Computed values

| Crystal | Symmetry | Case | Functional | Remark | Result | observed |
|---|---|---|---|---|---|---|
| monoclinic Ag2CrInO4 | C2/m, No. 12 | - | DFT-PBEsol | not the ground state; doubtful: the gap is so narrow that the bands may be inverted | reciprocal of the direction-averaged inverse hole effective mass 3.988 m0 | - |
| rhombohedral Pb3Sn2S3Se2 | R3m, No. 160 | under an applied pressure of 2 GPa | DFT (r2SCAN) | - | volume per atom 26.0 Å³ per atom | - |
| monoclinic BaYAuTe3 | P2_1/m, No. 11 | - | hybrid DFT (HSE06) | - | calculated band gap 0.87 eV | - |
| orthorhombic TaRuNiCu | Pmmm, No. 47 | -0.8% (001) biaxial strain | hybrid DFT (HSE06) | - | calculated band gap 0.00 eV | - |
| hexagonal RuGa2Al6 | P-62m, No. 189 | - | PET-OMat-S (machine-learned potential) | - | bulk modulus 86 GPa | - |
| orthorhombic TaSiP2 | Amm2, No. 38 | - | rVV10 | - | E_form -0.23 eV/atom | - |
| FrLuSe2 | P63/mmc | - | PET-MAD-S 1.6 (machine-learned potential) | - | bulk modulus 34 GPa | - |
| rhombohedral BaSnF6 | R-3m, No. 166 | - | r2SCANh | - | calculated band gap 7.16 eV | - |
| LaIBr2 | Cmc21 | -1% uniaxial strain along [100] | rVV10 | - | volume per atom 34.6 Å³ per atom | - |
| tetragonal RuPdNi2Si8 | P4/mmm, No. 123 | - | mBEEF | - | E_form -0.28 eV/atom | - |
| cubic NaYOsH6 | F-43m, No. 216 | under an applied pressure of 8 GPa | DFT (r2SCAN) | - | calculated band gap 3.37 eV | - |
| NbSi5C6 | P3m1 | - | DFT-PBEsol | - | frequency of the lowest Γ-point optical mode (negative values denote imaginary frequencies) -43.21 cm^-1 | - |
| tetragonal GaAlN2 | P-4m2, No. 115 | under an applied pressure of 2.5 GPa | DFT-PBEsol | without LO-TO splitting | top zone-centre optical mode 778 cm^-1 | - |
| rhombohedral AlBN2 | R3m, No. 160 | ε_[0001] = -0.75%, uniaxial | DFT-PBEsol | - | calculated band gap 2.84 eV | - |
| orthorhombic TaNbCN | Pmm2, No. 25 | lattice parameters set to TaWCN values | DFT (r2SCAN) | - | mean density of states in a window of roughly ±0.2 eV centred on E_F 0.478 states/eV per atom; avg. Fermi velocity v_F 4.095 10⁵ m/s; directionally averaged bare plasma frequency 4.793 eV; directionally averaged resistivity–mean free path product 9.939 10⁻¹⁶ Ω m² | - |
| cubic TiPdCuIn | F-43m, No. 216 | - | PET-OMat-S (machine-learned potential) | - | modulus of rigidity (Hill average) 32.05 GPa; Hill-averaged Young's modulus 88.68 GPa; elastic modulus C11 139.0 GPa; elastic modulus C12 120.6 GPa; elastic modulus C44 68.80 GPa; Poisson's ratio (Voigt–Reuss–Hill average) 0.383 | - |
| rhombohedral Mg4ZnS5 | R3m, No. 160 | - | PET-MAD-S 1.6 (machine-learned potential) | - | E_form -1.54 eV/atom | - |
| orthorhombic YTiNO2 | I2_12_12_1, No. 24 | - | r2SCAN+D3(BJ) | - | reciprocal of the direction-averaged inverse hole effective mass 0.907 m0 | - |
| LaAuGa2 | R-3m | -3% biaxial strain in the (0001) plane | hybrid DFT (HSE06) | - | mean density of states in a window of roughly ±0.2 eV centred on E_F 0.392 states/eV per atom; avg. Fermi velocity v_F 7.093 10⁵ m/s; strain-induced change in total energy 25.13 meV/atom; half-trace of the in-plane stress tensor (compression negative) -6.176 GPa | - |
| rhombohedral GaSF | R3m, No. 160 | - | HSE06+BSE | - | E_b^exc of the direct-exciton ground state 0.434 eV; E_X (lowest bright state) 4.191 eV; refractive index at 589 nm including excitonic effects 2.221 | - |
| Al3P2Sb | I-4m2 | +2% uniaxial strain along [001] | DFT (r2SCAN) | - | strain-induced change in total energy 2.313 meV/atom; applied uniaxial stress (σ > 0 for tension) 1.635 GPa | - |
| TaRu2 | Cmmm | - | OFR2 | - | mean density of states in a window of roughly ±0.2 eV centred on E_F 0.964 states/eV per atom | - |
| monoclinic Ti5Pb | P2/m, No. 10 | - | DFT (r2SCAN) | - | mean density of states in a window of roughly ±0.4 eV centred on E_F 1.128 states/eV per atom; maximum phonon frequency at Γ (simulation cell) 282.2 cm^-1 | - |
| rhombohedral Ti2Ge5C7 | R3m, No. 160 | +1.2% (0001) biaxial strain | DFT-PBEsol | - | volume per atom 12.4 Å³ per atom | - |
| HfZrTi2Ge2Si6 | C2 | - | DFT-PBEsol | - | E_form -0.59 eV/atom | - |
| rock-salt SrO | Fm-3m, No. 225 | - | r2SCAN+D4 | - | volume per atom 17.1 Å³ per atom | volume = 17.01 Å³/atom (diffraction) |
| orthorhombic In2Au4SbBi | Fmmm, No. 69 | - | DFT-PBEsol | - | E_form -0.07 eV/atom | - |
| Hg2Pb2AsP2Sb | C2 | - | DFT (r2SCAN) | without LO-TO splitting | top zone-centre optical mode 275 cm^-1 | - |
| orthorhombic KNa2P | Pmmn, No. 59 | - | hybrid DFT (HSE06) | - | calculated band gap 0.86 eV | - |
| Hf2TiSe4Te2 | C2/m | - | r2SCAN+D3(BJ) | - | mean density of states in a window of roughly ±0.2 eV centred on E_F 0.226 states/eV per atom | - |
| rhombohedral MgZnTe2 | R3m, No. 160 | - | DSH | - | calculated band gap 2.67 eV | - |
| monoclinic Na2Ga2Se3Te | C2, No. 5 | lattice parameters set to Ag2Ga2Se3Te values | DFT (r2SCAN) | - | frequency of the lowest Γ-point optical mode (negative values denote imaginary frequencies) 32.67 cm^-1 | - |